## CuAl (space group Cm)
r2SCAN meta-GGA results
shear modulus: 51.4 GPa
Young's modulus: 136 GPa
Poisson ratio: 0.32
density: 5.70 g/cm³
hydrostatic bulk modulus: 127 GPa
universal anisotropy index: 0.45
measured: CuAl (C2/m): Young's modulus = 155 GPa; CuAl (η, C2/m): density = 5.31 g/cm³